DFT results

* InGe (F-43m): vdW-DF2 density of states within about 0.2 eV of the Fermi energy 0.850 states/eV per atom, mean Fermi velocity ⟨vF⟩ 5.502 10⁵ m/s, G_Hill 1.78 GPa, C44 3.95 GPa
* Ba3Sr3Zn2CdGa3 (Imm2): r2SCAN meta-GGA density of states within about 0.4 eV of the Fermi energy 0.702 states/eV per atom
* Sn2ZnCdRb4 (C2/m): r2SCAN meta-GGA electron effective mass m* 0.88 m_e
* GaPd2Mn (Fm-3m): AM05 density of states within about 0.2 eV of the Fermi energy 0.496 states/eV per atom, mean Fermi velocity ⟨vF⟩ 6.497 10⁵ m/s, spin polarisation near the Fermi level -20.62 %, largest local magnetic moment (spin contribution) 3.797 μ_B
* NbTiSe (P4/nmm): RPA@r2SCAN ΔHf -0.81 eV atom⁻¹
* Pb4CdZn3As6Sb2 (P1): DFT (PBEsol) theoretical bandgap 0.00 eV
* Pt2Cr (I4/mmm): DFT (PBEsol) unit cell dimension a 2.703 angstrom, lattice parameter c 11.47 angstrom, density 17.53 g/cm^3, average nearest-neighbour interatomic distance 2.623 angstrom
* CuPtRhTi (Pmmm), at 6 GPa: r2SCAN+D3(BJ)-ATM V/N 13.4 Å³ per atom
* o-SiP: r2SCAN+D3(BJ) unit cell dimension a 3.511 angstrom, b-axis length 20.44 angstrom, lattice parameter c 13.68 angstrom, density 2.397 g/cm^3, average nearest-neighbour interatomic distance 2.256 angstrom, min. NN distance for Si 2.250 angstrom; vs observed: a = 3.526, b = 20.563, c = 13.666 Å (293 K, diffraction, on the paper's own axes), density = 2.4 g/cm³ (powder)
* Ge7Si (Cm), +0.75% uniaxial strain along [100]: Tersoff (force field) ΔE vs. the undeformed cell 0.571 meV/atom, axial stress under uniaxial loading (tensile positive) 1.122 GPa
* Ag2LiRbSe2 (C2/m): HSE06 hybrid DFT electron effective mass m* 0.46 m_e
* HgZnSe2 (Cm): HSE06 hybrid DFT V/N 26.2 Å³ per atom